First-principles data

Q: What does r2SCAN+D3(BJ) give for CuSe₂NbO₇ in No. 63?
A: The hole effective mass m_h* harmonically averaged over directions is 2.482 m₀.

Task: estimate the PW91 result for L12 Pd₃Fe.
Answer: net spin moment 1.06 Bohr magnetons per atom
Experimentally, Pd3Fe (Pm-3m) has a saturation moment per atom of 0.975 μB (Cu3Au type (L1_2)).

Task: estimate the PBE result for fluorite CeO₂ (+2% [110] uniaxial strain, lateral dimensions fixed).
Answer: calculated direct gap E_g,dir 1.859 eV
As measured, unstrained CeO2 (cubic fluorite, Fm-3m) has a smallest direct gap of 3.27 eV (powder, UV-vis absorption).

Task: estimate the r2SCAN+D3(BJ) result for YBr in No. 164.
Answer: lowest ω_opt(Γ) (< 0 if imaginary) 19.66 1/cm